Rb2PbO3 (Pnma): theory against experiment

Density. Calculations give 5.758 g/cm³ with HSE06 and 5.79 g/cm³ with r2SCAN. Experiment gives 5.69 g/cm³ (directly measured, not X-ray density) and 5.84 g/cm³ (single crystal, X-ray density, X-ray diffraction).

Volume. Calculations give 20.37 Å³/atom with r2SCAN, 20.44 Å³/atom with MACE-MPA-0+D3(BJ) (machine-learned potential), 20.09 Å³/atom with PBEsol and 20.48 Å³/atom with HSE06. Measurements give 20.16 Å³/atom (diffraction).